intermetallic LaY2Cu in #99
functional: r²SCAN
average volume per atom: 29 Å^3/atom

SnSe2 in I-42d, -4.5% uniaxial strain along [110]
functional: r²SCAN
average volume per atom: 32 Å^3/atom
measured: unstrained SnSe2 (P-3m1): volume 25.64 Å³/atom (diffraction)

CdHg4Se3Te2 in #44, +1.6% biaxial strain in the (001) plane
functional: optB88-vdW
average volume per atom: 32 Å^3/atom

γ′-AlNi3, +1.6% biaxial strain in the (001) plane
functional: r2SCAN+rVV10
average volume per atom: 11 Å^3/atom

NbPdGe (niobium palladium germanide) in #186
functional: r²SCAN
average volume per atom: 16 Å^3/atom

2H delafossite AlCuO2, +1% biaxial strain in the (11-20) plane
functional: rigid-ion Morse (force field)
average volume per atom: 10 Å^3/atom
measured: unstrained AlCuO2 (P63/mmc): volume 9.99 Å³/atom (diffraction)

As2La2O2PdZn in #115, +1.6% biaxial strain in the (110) plane
functional: r²SCAN
average volume per atom: 19 Å^3/atom

intermetallic Mn3Al2Sn in #164
functional: r²SCAN
average volume per atom: 15 Å^3/atom

GeSe4Sn in #12, +0.75% biaxial strain in the (100) plane
functional: r2SCAN+D3(BJ)
average volume per atom: 25 Å^3/atom

F in #12, at 3 GPa
functional: HSE06+D3
average volume per atom: 12 Å^3/atom

intermetallic HfCuAl2 in #12
functional: PET-MAD-S 1.6 (machine-learned potential)
average volume per atom: 16 Å^3/atom

La3FeGe (lanthanum iron germanide) in #99
functional: r²SCAN
average volume per atom: 27 Å^3/atom

HfO2 in P42/nmc, at 5 GPa
functional: r²SCAN
average volume per atom: 11 Å^3/atom
measured: HfO2 (P21/c) at ambient pressure: volume 11.53 Å³/atom (diffraction)

Co2SnGe2 (cobalt tin germanide) in #164
functional: PBEsol
average volume per atom: 15 Å^3/atom

SnPtS2TeSe in C2/m
functional: r2SCAN+D3(BJ)
average volume per atom: 24 Å^3/atom

GeHfMg4O8 in #216
functional: r²SCAN
average volume per atom: 11 Å^3/atom

Cl2Cs2I4Te in #139
functional: PET-MAD-S 1.6 (machine-learned potential)
average volume per atom: 42 Å^3/atom

Cu10SnGe (copper tin germanide) in #12, at 3 GPa
functional: r²SCAN
average volume per atom: 12 Å^3/atom

Cd4HgSTe4 in #160, -0.8% biaxial strain in the (0001) plane
functional: Stillinger-Weber (force field)
average volume per atom: 32 Å^3/atom

intermetallic RuNiCuGa in #216
functional: PET-OMat-S (machine-learned potential)
average volume per atom: 13 Å^3/atom

Pt2NiGa in P4/mmm
functional: r²SCAN
average volume per atom: 14 Å^3/atom

CaO2 (calcium oxide) in #71, -1.5% biaxial strain in the (100) plane
functional: LDA
average volume per atom: 12 Å^3/atom

RhIn in P213
functional: PBEsol
average volume per atom: 17 Å^3/atom
measured: RhIn (Pm-3m): volume 16.32 Å³/atom (diffraction)

MgAl2S4 (magnesium aluminum sulfide) in #166
functional: r2SCAN+D3(BJ)
average volume per atom: 20 Å^3/atom
measured: MgAl2S4 (Pnma): volume 19.10 Å³/atom (diffraction)

WMoRuNi in Pmm2
functional: r²SCAN
average volume per atom: 14 Å^3/atom

Al4P2AsSb in Amm2, +0.75% biaxial strain in the (001) plane
functional: LDA
average volume per atom: 23 Å^3/atom

S2TeZn3 in #156, -1.5% biaxial strain in the (0001) plane
functional: PBEsol
average volume per atom: 21 Å^3/atom

intermetallic RuRh2Ag in #156
functional: r²SCAN
average volume per atom: 15 Å^3/atom

intermetallic SrCaAg2Ga2 in #164
functional: PBEsol
average volume per atom: 23 Å^3/atom

B5P2AsBiSb in P1
functional: PBEsol
average volume per atom: 15 Å^3/atom

intermetallic WVMoCr in #99
functional: PBEsol
average volume per atom: 14 Å^3/atom

LaY5Mo2O12 in P1
functional: r²SCAN
average volume per atom: 14 Å^3/atom